First-principles data

Calculations on Ba4Ge3S9Cl2 in P6_3 with r2SCAN+D4 yield a calculated bandgap of 3.1 eV. In the lab, it shows a band gap of 2.91 eV (hexagonal).
Calculations on K2Hg(CN)4 in Fd-3m with optB88-vdW yield a calculated bandgap of 5.8 eV.
With HSE06, we obtain for RbClO3 in R3m a calculated bandgap of 7.2 eV.
With MS2, we obtain for A7 antimony an atomic volume of 30 Å³ per atom. Experimentally, it has a volume of 30.14 Å³/atom (diffraction).
With vdW-DF-cx, we obtain for Li2In2GeS6 in Cc a length of lattice vector a of 12.173 angstrom, a unit cell dimension b of 7.084 angstrom, a lattice parameter c of 12.147 angstrom and a beta of 110.34 deg. Experimentally, it has a = 12.165, b = 7.084, c = 12.131 Å (single crystal, 296 K, single-crystal diffraction, on the paper's own axes).
Calculations on alabandite (manganese sulfide) with PBE+D3 (remark: D3 may have made this false; in its own antiferromagnetic order) yield a total magnetic moment per atom of 0.0 Bohr magnetons per atom.
Calculations on Na2Ti2As2O in I4/mmm with r2SCAN+D3 yield an atomic volume of 18 Å³ per atom.
Calculations on gamma-silver tungstate in Fd-3m with PBE yield an E_f of -1.2 eV/atom. In experiments on Ag2WO4 (phase not stated), the formation enthalpy is -221.2 kcal/mol (298 K).
Calculations on titanium tetrachloride in P2_1/c with MS2 yield a length of lattice vector a of 10.187 angstrom, a unit cell dimension b of 6.817 angstrom, a lattice parameter c of 10.212 angstrom and a beta of 102.33 deg.
Calculations on Pt in Fm-3m with revPBE yield a shear modulus of a randomly oriented polycrystal of 48.3 GPa, an aggregate Young's modulus of 136 GPa, an isotropic Poisson's ratio of 0.404, a single-crystal elastic constant C11 of 290 GPa, a single-crystal elastic constant C12 of 208 GPa and a single-crystal elastic constant C13 of 208 GPa. Measurements on it find a shear modulus of 62 GPa, a Young's modulus of 172 GPa (293 K), a Poisson's ratio of 0.387 (annealed), a C11 of 346.7 GPa (fcc, 298 K) and a C12 of 254 GPa (fcc).
With RPBE, we obtain for B20 RuGe in P213 an atomic volume of 15 Å³ per atom.
With RPBE, we obtain for As2O5 in P212121 an atomic volume of 13 Å³ per atom. As measured, it has a volume of 12.07 Å³/atom (diffraction).
Calculations on terbium phosphate in I4_1/amd with HSEsol yield a shear modulus of a randomly oriented polycrystal of 66.2 GPa, an aggregate Young's modulus of 175 GPa, an isotropic Poisson's ratio of 0.318, a single-crystal elastic constant C11 of 298 GPa, a single-crystal elastic constant C12 of 33.0 GPa and a single-crystal elastic constant C13 of 105 GPa.
Calculations on potassium tantalate in Pm-3m (on the r2SCAN structure) with CAM-B3LYP yield a calculated direct band gap of 7.22 eV. Experiment gives it a smallest direct gap of 4.35 eV (single crystal, spectroscopic ellipsometry).
Calculations on δ-molybdenum mononitride in P6_3mc with PBE+U, Reuss's bound, as under hydrostatic pressure yield a bulk modulus of 204 GPa. Experimentally, it has a bulk modulus of 345 GPa (powder, synchrotron X-ray diffraction in a diamond anvil cell).
With LDA, we obtain for Zr2InC MAX phase an atomic volume of 18 Å³ per atom.
With vdW-DF2, we obtain for Bi4GeTe7 in P-3m1 an E_f of -0.2 eV/atom. When Bi4GeTe7 (P-3m1) is measured, the formation enthalpy is -191 kJ/mol (quantitative DTA).
Calculations on Cs2AgVS4 in Fddd (on the r2SCAN+rVV10 structure) with HSE06 with spin-orbit coupling yield a calculated bandgap of 2.4 eV.
Calculations on magnesium bromide in P-3m1 with r2SCAN0 yield a calculated bandgap of 6.9 eV. When it is measured, the band gap is 8.2 eV.
Calculations on Tl2Hg3Se4 in C2/c (on the r2SCAN+rVV10 structure) with GLLB-SC yield a calculated bandgap of 1.9 eV. Measurements on it find an optical gap of 1.57 eV (at an unstated temperature).
With G0W0 from PBE, we obtain for SnGeS3 in P2_1/c (on the r2SCAN+rVV10 structure) a calculated bandgap of 2.4 eV. In the lab, it shows a band gap of 2.23 eV.
Calculations on gallium trichloride in C2/m with PBE0 yield a length of lattice vector a of 12.911 angstrom, a unit cell dimension b of 7.513 angstrom, a lattice parameter c of 7.630 angstrom and a beta of 127.95 deg.
Calculations on PbCl2-type ThS2 in Pnma with revPBE yield an atomic volume of 23 Å³ per atom. In the lab, it shows a volume of 22.25 Å³/atom (diffraction).
Calculations on huntite-type YAB with r2SCAN, Reuss's bound, as under hydrostatic pressure yield a bulk modulus of 197 GPa.
With PBE+D3, we obtain for Y5Si3 in P6_3/mcm an E_f of -0.8 eV/atom.
Calculations on cubic SrF2 in Fm-3m with HSE06+D3 yield an atomic volume of 16 Å³ per atom. Experiment gives it a volume of 16.26 Å³/atom (diffraction).
Calculations on Nd2Zr2O7 in Fd-3m with SCAN yield a longitudinal sound speed of 7.02 km/s, a shear-wave speed of 3.89 km/s and a Debye temperature T_D of 536 K. Experimentally, it has a Debye temperature of 514 K (pyrochlore, powder, calorimetric, heat capacity).
With HSE06, we obtain for SrCu2O2 in I4_1/amd an E_f of -1.4 eV/atom.
Calculations on beta-strontium cyanamide with HSE06 yield a calculated bandgap of 4.4 eV.
Calculations on cubic strontium titanate in Pm-3m with BLYP (remark: without LO-TO splitting) yield a highest-frequency Γ mode without LO–TO splitting of 497 cm-1. Experiment gives it a highest zone-centre phonon of 546 cm⁻¹ (cubic perovskite, earlier experimental reports).
With PBE, we obtain for cryolite (sodium hexafluoroaluminate) an ion-clamped dielectric constant of 1.88.
Calculations on CsLu7Se11 in Cmce with B3LYP yield an atomic volume of 30 Å³ per atom. Measurements on it find a volume of 28.19 Å³/atom (293 K, diffraction).